Measurements on GaV4S8 (F-43m) find a volume of 17.34 Å³/atom (diffraction). According to PBE+U, GaV4S8 (space group F-43m) has a V/N of 19.0 Å3/atom.
According to LAK, chalcopyrite cadmium silicon arsenide (space group #122) has a V/N of 25.1 Å3/atom.
Measurements on Ni2HfGa (Fm-3m) find a volume of 13.81 Å³/atom (diffraction). At the revPBE level, L21 Ni<sub>2</sub>HfGa shows a V/N of 14.4 Å3/atom.
When Al2O3 (R-3c) is measured, the volume is 8.47 Å³/atom (diffraction). At the vdW-DF-cx level, alpha-alumina shows a V/N of 8.6 Å3/atom.